Volume: theory against experiment

C22H12MnO8 (P-1). Calculations give 9.58 Å³/atom with r²SCAN+rVV10. In the lab it is 10.54 Å³/atom (298 K, diffraction).

LiAuS (Fddd). Calculations give 19.06 Å³/atom with r2SCAN meta-GGA, 18.64 Å³/atom with r²SCAN+rVV10, 19.47 Å³/atom with DFT (PBE), 18.06 Å³/atom with PBE+D3(BJ), 17.53 Å³/atom with DFT-LDA, 18.73 Å³/atom with r²SCAN+D4, 18.04 Å³/atom with PET-OMat-S+D3(BJ) (machine-learned potential) and 18.93 Å³/atom with rev-vdW-DF2. In the lab it is 18.69 Å³/atom (153 K, diffraction).

RbCON4H (P-1). Calculations give 13.99 Å³/atom with r2SCAN meta-GGA. Measurements give 14.21 Å³/atom (298 K, diffraction).

C7H5I2O2Re (C2/m). Calculations give 15.21 Å³/atom with r²SCAN+rVV10. In the lab it is 15.91 Å³/atom (293 K, diffraction).